When Al3Ir2Rh (P4/mmm, No. 123) is calculated with PBE, the volume is 13.6 Å³/atom. When cubic BaCl2 is calculated with PET-MAD-S 1.6+D3(BJ) (machine-learned potential), the volume is 32.4 Å³/atom. As measured, BaCl2 (Fm-3m) has a volume of 32.95 Å³/atom (diffraction). We ran PET-OMAD-S (machine-learned potential) on zinc-blende CdTe (F-43m) and found that its volume is 34.3 Å³/atom. In the lab, it shows a volume of 34.01 Å³/atom (diffraction). When AgAs2CuS2 (Pmn2_1, No. 31) (biaxial ε∥ = -1%, (010) plane) is calculated with SevenNet-0 (machine-learned potential), the volume is 21.7 Å³/atom. We ran PBEsol on As4Sn3 (I-43d, No. 220) (P = 20 GPa) and found that its volume is 18.4 Å³/atom. When CHfOPb (P3m1, No. 156) (P = 1.5 GPa) is calculated with rev-vdW-DF2, the volume is 18.3 Å³/atom. When w-BN (P63mc) is calculated with LDA, the volume is 5.8 Å³/atom. As measured, BN (F-43m) has a volume of 5.91 Å³/atom (diffraction). When ordered ZnSe0.8Te0.2 (I-4m2, No. 119) is calculated with Stillinger-Weber (force field), the volume is 24.0 Å³/atom. We ran PBE+D3(BJ) on AlB5P6 (Amm2, No. 38) and found that its volume is 16.3 Å³/atom. When GaGe (F-43m, No. 216) is calculated with PBE, the volume is 24.6 Å³/atom. We ran PBE on Ga2NP (P3m1, No. 156) and found that its volume is 16.1 Å³/atom. We ran PBEsol on Al2GaInP4 (Pm, No. 6) (Pm site ordering, fraction of unlike pairs = 46%) and found that its volume is 21.5 Å³/atom.